| compound | space group | method | average volume per atom [Å^3/atom] | experiment |
|---|---|---|---|---|
| TlAgSe | #62 | r2SCAN+rVV10 | 24.1 | volume = 25.11 Å³/atom (diffraction) |